Calculated properties

DFT (r2SCAN) gives lutetium tantalate (P2₁2₁2) an average volume per atom of 12.6 A^3/atom. In experiments on LuTaO4 (P2/c), the volume is 11.92 Å³/atom (diffraction).

DFT-PBE gives LiSr2IrO6 (I4/m) an average volume per atom of 12.5 A^3/atom.

r2SCAN+U predicts that vanadium(V) oxide (F4̄3m) has an average volume per atom of 13.5 A^3/atom. Experimentally, V2O5 (Pmmn) has a volume of 12.91 Å³/atom (diffraction).

DFT (r2SCAN) gives SrPd₅H₆ (P3m1) an average volume per atom of 11.2 A^3/atom.